Q: What does r2SCAN+D4 give for FePb4Sb6S14 (P21/c, no. 14)?
A: The formation energy is -0.46 eV/atom.

Q: What does rev-vdW-DF2 give for rutile RuO2?
A: The formation energy is -1.18 eV/atom.
Experimentally, it has a formation enthalpy of -72.8 kcal/mol (298 K).

Task: estimate the r²SCAN result for cubic SrF2.
Answer: formation energy -4.25 eV/atom
In experiments on SrF2 (Fm-3m), the formation enthalpy is -4.202 eV/atom (298 K).

Q: What does GGA-PBE give for Nb2K3AsSe11 (Cc, no. 9)?
A: The formation energy is -0.74 eV/atom.

Q: What does PBE+D3 give for ScPrO3 (Pnma, no. 62)?
A: The formation energy is -3.53 eV/atom.

Q: What does AM05 give for α-CoI2 (P-3m1) (remark: it relaxed far from the starting structure)?
A: The formation energy is 0.04 eV/atom.
Experiment gives it a formation enthalpy of -0.307 eV/atom (298 K).

Q: What does MS2 give for Ta2MgBa3O9 (P-3m1, no. 164)?
A: The formation energy is -3.12 eV/atom.

Task: estimate the HSE06+D3 result for Rb2Zn3Se4O12 (P21/c, no. 14).
Answer: formation energy -1.28 eV/atom

Q: What does optB86b-vdW give for rock-salt AgF?
A: The formation energy is -0.97 eV/atom.
When it is measured, the formation enthalpy is -205 kJ/mol (at 298 K, from a thermochemical table).

Task: estimate the PBE+D3 result for dimorphite (As4S3).
Answer: formation energy -0.07 eV/atom

Task: estimate the GGA-PBE result for perovskite FeYO3.
Answer: formation energy -2.42 eV/atom

Task: estimate the vdW-DF3-opt2 result for RbFeMo2O8 (P-3m1).
Answer: formation energy -2.00 eV/atom

Task: estimate the PET-OMATPES (a learned potential that was trained on r2SCAN), at its own relaxed structure and not DFT's result for AlTaNi2 (Fm-3m, no. 225).
Answer: formation energy -0.47 eV/atom

Q: What does GGA-PBEsol give for NiLaC2 (Amm2, no. 38)?
A: The formation energy is -0.29 eV/atom.

Task: estimate the r2SCAN-L result for Fe2P-type Pd2Ge.
Answer: formation energy -0.47 eV/atom

Q: What does revTPSS give for Zn2Mo3O8 (P63mc)?
A: The formation energy is -1.77 eV/atom.

Q: What does vdW-DF-cx give for AlB2-type CrB2 (P6/mmm, no. 191)?
A: The formation energy is -0.37 eV/atom.
Experiment gives it a formation enthalpy of -30 kcal/mol (298 K).

Task: estimate the B3LYP result for α-Al2O3 (R-3c).
Answer: formation energy -3.37 eV/atom
As measured, it has a formation enthalpy of -1675.7 kJ/mol (corundum, single crystal, 298.15 K, combustion calorimetry).

Task: estimate the PET-OMat (a learned potential that was trained on PBE), at its own relaxed structure and not DFT's result for rock-salt AgCl.
Answer: formation energy -0.43 eV/atom
Experiment gives it a formation enthalpy of -30.36 kcal/mol (NaCl type, 298 K).

Task: estimate the optB86b-vdW result for SrMg3SiN4 (I41/a).
Answer: formation energy -1.15 eV/atom

Task: estimate the HSE06+D3 result for covellite CuS.
Answer: formation energy -0.22 eV/atom
Experimentally, it has a formation enthalpy of -53.1 kJ/mol, or -0.275 eV/atom (covellite, 298.15 K).

Task: estimate the HSE06+D3 result for Y5Si3 (P63/mcm, no. 193).
Answer: formation energy -0.89 eV/atom

Task: estimate the GGA-PBE result for BaHo2CuO5 (Pnma).
Answer: formation energy -2.71 eV/atom

Task: estimate the DFT-LDA result for SnSr2S3F2 (Pnma, no. 62).
Answer: formation energy -2.33 eV/atom

Q: What does GGA-PBE give for chalcopyrite InCuS2?
A: The formation energy is -0.49 eV/atom.
When InCuS2 (I-42d) is measured, the formation enthalpy is -221.7 kJ/mol.

Task: estimate the r²SCAN result for orthorhombic ZnSb (Pbca).
Answer: formation energy -0.07 eV/atom
Measurements on it find a formation enthalpy of -14.6 kJ/mol.

Q: What does PBE0 give for CaC2-type CeC2?
A: The formation energy is -0.25 eV/atom.
Experimentally, it has a formation enthalpy of -97.1 kJ/mol (tetragonal, 298 K).

Q: What does HSEsol give for Al2Fe3Si4 (Cmcm, no. 63)?
A: The formation energy is -0.11 eV/atom.

Q: What does B3LYP give for Cr5B3 (I4/mcm, no. 140)?
A: The formation energy is 0.11 eV/atom.
As measured, Cr5B3 (I4/mcm) has a formation enthalpy of -248.9 kJ/mol (tetragonal, 298 K).

Q: What does RPBE give for tetragonal SrC2 (I4/mmm)?
A: The formation energy is -0.01 eV/atom.
When SrC2 (I4/mmm) is measured, the formation enthalpy is -84.5 kJ/mol (tetragonal, 298 K).

Task: estimate the vdW-DF3-opt2 result for Pt3Er (Pm-3m, no. 221).
Answer: formation energy -1.09 eV/atom
In the lab, Pt3Er (Pm-3m) shows a formation enthalpy of -370 kJ/mol (give or take 0.019, by direct synthesis calorimetry).

Task: estimate the r2SCAN0 result for KYbW2O8 (C2/c).
Answer: formation energy -2.70 eV/atom